First-principles data

Crystal & Space group & System & Functional & Remark & Result & expt. \\
\hline
Ti$_2$PdAg & P4/mmm, tetragonal & - & MACE-MPA-0 (machine-learned potential) & - & Hill shear modulus 38.70 GPa; E$_{Hill}$ 105.8 GPa; elastic constant C$_{11}$ 162.7 GPa; elastic constant C$_{12}$ 104.0 GPa; elastic constant C$_{13}$ 121.6 GPa; elastic constant C$_{33}$ 186.6 GPa & - \\
LiTaO$_2$ & P6$_3$/mmc, hexagonal & - & PET-OMAD-S (machine-learned potential) & - & Hill shear modulus 115.3 GPa; E$_{Hill}$ 275.3 GPa; elastic constant C$_{11}$ 470.6 GPa; elastic constant C$_{12}$ 104.1 GPa; elastic constant C$_{13}$ 14.31 GPa; elastic constant C$_{33}$ 243.1 GPa & - \\
KNa$_2$Au$_3$As$_2$ & R$\bar{3}$m, rhombohedral & - & GGA-PBEsol & - & Hill shear modulus 14.66 GPa; E$_{Hill}$ 38.41 GPa; elastic constant C$_{11}$ 51.45 GPa; elastic constant C$_{12}$ 24.68 GPa; elastic constant C$_{13}$ 22.61 GPa; elastic constant C$_{33}$ 61.32 GPa & - \\
FeIrSi$_8$ & Cmmm, orthorhombic & - & SevenNet-0 (machine-learned potential) & - & Hill shear modulus 31.28 GPa; E$_{Hill}$ 86.68 GPa; polycrystalline Poisson's ratio ν (Hill average) 0.385; longitudinal acoustic velocity (polycrystalline average) 5.670 km/s; polycrystalline shear wave velocity 2.449 km/s; Debye temperature from elastic constants 333.6 K & - \\
NaTlSe$_2$S & Cm, monoclinic & - & PET-OMAD-S (machine-learned potential) & doubtful: it relaxed to a cell whose proportions differ from the given one's by over 8% & Hill shear modulus 8.75 GPa; E$_{Hill}$ 22.69 GPa; polycrystalline Poisson's ratio ν (Hill average) 0.297; longitudinal acoustic velocity (polycrystalline average) 2.400 km/s; polycrystalline shear wave velocity 1.290 km/s; Debye temperature from elastic constants 144.1 K & - \\
Gd$_3$Cu$_2$AgO$_6$ & C2/m, monoclinic & - & HSE06 & - & Hill shear modulus 33.76 GPa; E$_{Hill}$ 92.30 GPa; maximum phonon frequency at Γ (simulation cell) 640.6 1/cm; maximum atom-resolved spin moment 6.930 μ_B; mixing energy relative to GdCuO$_2$ and GdAgO$_2$ in the R$\bar{3}$m structure 11.76 meV per atom; polycrystalline Poisson's ratio ν (Hill average) 0.367 & - \\
Sn2GeSi5 & P3m1 & - & GFN1-xTB (tight binding) & - & Hill shear modulus 27.18 GPa; E$_{Hill}$ 71.89 GPa; elastic constant C$_{11}$ 100.4 GPa; elastic constant C$_{12}$ 48.89 GPa; elastic constant C$_{13}$ 42.55 GPa; elastic constant C$_{33}$ 143.8 GPa & - \\
LiPbSeI & R3m & - & PET-MAD-S 1.6 (machine-learned potential) & - & Hill shear modulus 14.26 GPa; E$_{Hill}$ 36.13 GPa; elastic constant C$_{11}$ 46.93 GPa; elastic constant C$_{12}$ 18.44 GPa; elastic constant C$_{13}$ 15.28 GPa; elastic constant C$_{33}$ 41.35 GPa & - \\
CaAl$_2$SiGeO$_8$ & P3, trigonal & - & SevenNet-l3i5 (machine-learned potential) & - & Hill shear modulus 40.05 GPa; E$_{Hill}$ 104.4 GPa; maximum phonon frequency at Γ (simulation cell) 1098 1/cm; mixing energy relative to CaAl$_2$Si$_2$O$_8$ and CaAl$_2$Ge$_2$O$_8$ in the P$\bar{3}$ structure 4.719 meV per atom; polycrystalline Poisson's ratio ν (Hill average) 0.303; longitudinal acoustic velocity (polycrystalline average) 6.862 km/s & - \\
Cs$_2$CaI$_3$Cl & Immm, orthorhombic & - & GGA-PBEsol & - & Hill shear modulus 5.79 GPa; E$_{Hill}$ 15.32 GPa; maximum phonon frequency at Γ (simulation cell) 263.4 1/cm; mixing energy relative to Cs$_2$CaI$_4$ and Cs$_2$CaCl$_4$ in the I4/mmm structure -14.47 meV per atom; polycrystalline Poisson's ratio ν (Hill average) 0.324; longitudinal acoustic velocity (polycrystalline average) 2.400 km/s & - \\
TaNi$_5$ & Cmmm, orthorhombic & - & EAM (force field) & - & Hill shear modulus 89.14 GPa; E$_{Hill}$ 233.4 GPa; polycrystalline Poisson's ratio ν (Hill average) 0.309; longitudinal acoustic velocity (polycrystalline average) 5.330 km/s; polycrystalline shear wave velocity 2.802 km/s; Debye temperature from elastic constants 412.5 K & - \\
Li$_5$HF$_4$ & R$\bar{3}$m, rhombohedral & - & PET-MAD-S 1.6 (machine-learned potential) & - & Hill shear modulus 51.02 GPa; E$_{Hill}$ 120.6 GPa; elastic constant C$_{11}$ 137.9 GPa; elastic constant C$_{12}$ 30.25 GPa; elastic constant C$_{13}$ 22.58 GPa; elastic constant C$_{33}$ 141.5 GPa & - \\
KHSe & R3m, rhombohedral & - & MACE-MPA-0 (machine-learned potential) & - & Hill shear modulus 6.44 GPa; E$_{Hill}$ 17.20 GPa; elastic constant C$_{11}$ 29.71 GPa; elastic constant C$_{12}$ 14.36 GPa; elastic constant C$_{13}$ 11.02 GPa; elastic constant C$_{33}$ 25.58 GPa & - \\
W$_5$Ru$_3$ & P$\bar{4}$m2, tetragonal & - & PET-MAD-S 1.6 (machine-learned potential) & - & Hill shear modulus 104.4 GPa; E$_{Hill}$ 279.9 GPa; elastic constant C$_{11}$ 510.1 GPa; elastic constant C$_{12}$ 180.4 GPa; elastic constant C$_{13}$ 172.5 GPa; elastic constant C$_{33}$ 565.4 GPa & - \\
HfRu$_2$Ge & P4/mmm, tetragonal & - & GGA-PBEsol & - & Hill shear modulus 98.89 GPa; E$_{Hill}$ 259.8 GPa; elastic constant C$_{11}$ 337.3 GPa; elastic constant C$_{12}$ 178.1 GPa; elastic constant C$_{13}$ 177.3 GPa; elastic constant C$_{33}$ 348.3 GPa & - \\
calcium fluoride & Pnnm, orthorhombic & - & GGA-PBEsol & - & Hill shear modulus 23.74 GPa; E$_{Hill}$ 63.82 GPa; relative energy (fluorite-type polymorph taken as zero) 64.27 meV per atom; polycrystalline Poisson's ratio ν (Hill average) 0.344; longitudinal acoustic velocity (polycrystalline average) 6.021 km/s & CaF2 (Fm-3m): shear modulus = 42.7 GPa (298 K, ultrasonic pulse superposition), Young's modulus = 96 GPa; CaF2 (cubic, Fm-3m): Poisson's ratio = 0.29 (polycrystal, 293 K); CaF2 (fluorite, Fm-3m): longitudinal speed of sound = 6.674 km/s (295.5 K, Hill average of single-crystal constants, pulse ultrasonic) \\
marcasite-type FeSe2 & Pnnm & at 4 GPa & GGA-PBEsol & - & Hill shear modulus 109.3 GPa; E$_{Hill}$ 266.4 GPa; polycrystalline Poisson's ratio ν (Hill average) 0.219; longitudinal acoustic velocity (polycrystalline average) 6.306 km/s; polycrystalline shear wave velocity 3.782 km/s & - \\
Pb$_4$S$_3$Se & C2/m, monoclinic & - & r²SCAN & - & Hill shear modulus 31.23 GPa; E$_{Hill}$ 79.02 GPa; polycrystalline Poisson's ratio ν (Hill average) 0.265; longitudinal acoustic velocity (polycrystalline average) 3.580 km/s; polycrystalline shear wave velocity 2.024 km/s; Debye temperature from elastic constants 222.5 K & - \\
NaLa$_2$C$_3$O$_9$F & P$\bar{6}$m2, hexagonal & - & SevenNet-l3i5 (machine-learned potential) & - & Hill shear modulus 32.29 GPa; E$_{Hill}$ 86.09 GPa; elastic constant C$_{11}$ 153.1 GPa; elastic constant C$_{12}$ 79.33 GPa; elastic constant C$_{13}$ 43.71 GPa; elastic constant C$_{33}$ 140.7 GPa & - \\
AgZnAsO$_4$ & I$\bar{4}$, tetragonal & - & GGA-PBEsol & - & Hill shear modulus 14.90 GPa; E$_{Hill}$ 40.33 GPa; elastic constant C$_{11}$ 78.92 GPa; elastic constant C$_{12}$ 60.28 GPa; elastic constant C$_{13}$ 38.73 GPa & - \\
TaMoAs$_2$ & Imm2, orthorhombic & - & PET-OMAD-S (machine-learned potential) & - & Hill shear modulus 83.00 GPa; E$_{Hill}$ 216.3 GPa; polycrystalline Poisson's ratio ν (Hill average) 0.303; longitudinal acoustic velocity (polycrystalline average) 5.220 km/s; polycrystalline shear wave velocity 2.775 km/s; Debye temperature from elastic constants 363.1 K & - \\
Ru$_3$Al$_5$ & P4mm, tetragonal & - & PET-OMat-S (machine-learned potential) & - & Hill shear modulus 35.29 GPa; E$_{Hill}$ 96.82 GPa; elastic constant C$_{11}$ 217.7 GPa; elastic constant C$_{12}$ 70.80 GPa; elastic constant C$_{13}$ 97.72 GPa; elastic constant C$_{33}$ 165.8 GPa & - \\
Au$_2$In$_3$Ag & R3m, rhombohedral & - & PET-OMAD-S (machine-learned potential) & - & Hill shear modulus 7.95 GPa; E$_{Hill}$ 23.01 GPa; elastic constant C$_{11}$ 88.69 GPa; elastic constant C$_{12}$ 67.90 GPa; elastic constant C$_{13}$ 64.84 GPa; elastic constant C$_{33}$ 89.08 GPa & - \\
Cs$_2$KAt$_3$ & P$\bar{3}$m1, trigonal & - & PET-MAD-S 1.6 (machine-learned potential) & doubtful: it relaxed to a cell whose proportions differ from the given one's by over 8% & Hill shear modulus 2.86 GPa; E$_{Hill}$ 7.65 GPa; elastic constant C$_{11}$ 10.75 GPa; elastic constant C$_{12}$ 4.34 GPa; elastic constant C$_{13}$ 7.80 GPa; elastic constant C$_{33}$ 13.38 GPa & - \\
Li$_2$TeI$_6$ & R$\bar{3}$, rhombohedral & - & PET-OMat-S+D3(BJ) (machine-learned potential) & - & Hill shear modulus 11.66 GPa; E$_{Hill}$ 27.60 GPa; elastic constant C$_{11}$ 36.82 GPa; elastic constant C$_{12}$ 6.20 GPa; elastic constant C$_{13}$ 5.11 GPa; elastic constant C$_{33}$ 26.25 GPa & - \\
Ru$_3$WO$_8$ & Immm, orthorhombic & - & PET-OMAD-S (machine-learned potential) & - & Hill shear modulus 93.40 GPa; E$_{Hill}$ 249.9 GPa; maximum phonon frequency at Γ (simulation cell) 803.1 1/cm; polycrystalline Poisson's ratio ν (Hill average) 0.338; longitudinal acoustic velocity (polycrystalline average) 6.898 km/s; polycrystalline shear wave velocity 3.415 km/s & - \\
Sc$_6$PdAuIn$_4$ & I4/mmm, tetragonal & - & PET-MAD-S 1.6 (machine-learned potential) & - & Hill shear modulus 32.83 GPa; E$_{Hill}$ 84.75 GPa; elastic constant C$_{11}$ 111.2 GPa; elastic constant C$_{12}$ 28.98 GPa; elastic constant C$_{13}$ 59.14 GPa; elastic constant C$_{33}$ 92.61 GPa & - \\
RhGaS & Pmn2$_1$, orthorhombic & - & PET-OMat-S (machine-learned potential) & - & Hill shear modulus 48.29 GPa; E$_{Hill}$ 126.4 GPa; polycrystalline Poisson's ratio ν (Hill average) 0.308; longitudinal acoustic velocity (polycrystalline average) 5.050 km/s; polycrystalline shear wave velocity 2.658 km/s; Debye temperature from elastic constants 347.0 K & - \\
NaAgYInI6 & R3 & - & PET-OMat-S (machine-learned potential) & - & Hill shear modulus 3.94 GPa; E$_{Hill}$ 10.84 GPa; elastic constant C$_{11}$ 20.70 GPa; elastic constant C$_{12}$ 12.17 GPa; elastic constant C$_{13}$ 11.16 GPa; elastic constant C$_{33}$ 20.01 GPa & - \\
Ti$_2$TaNb$_3$ & Cmmm, orthorhombic & - & PET-OMAD-S (machine-learned potential) & - & Hill shear modulus 12.78 GPa; E$_{Hill}$ 37.11 GPa; polycrystalline Poisson's ratio ν (Hill average) 0.452; longitudinal acoustic velocity (polycrystalline average) 4.034 km/s; polycrystalline shear wave velocity 1.192 km/s; Debye temperature from elastic constants 157.0 K & - \\
YScIn2N4 & R-3m & - & MACE-MPA-0 (machine-learned potential) & - & Hill shear modulus 75.55 GPa; E$_{Hill}$ 191.2 GPa; elastic constant C$_{11}$ 284.6 GPa; elastic constant C$_{12}$ 94.79 GPa; elastic constant C$_{13}$ 67.79 GPa; elastic constant C$_{33}$ 209.5 GPa & - \\
NbPd4 & I4/m & - & PET-OMat-S (machine-learned potential) & - & Hill shear modulus 63.75 GPa; E$_{Hill}$ 171.6 GPa; elastic constant C$_{11}$ 252.4 GPa; elastic constant C$_{12}$ 132.7 GPa; elastic constant C$_{13}$ 166.0 GPa; elastic constant C$_{33}$ 236.8 GPa & - \\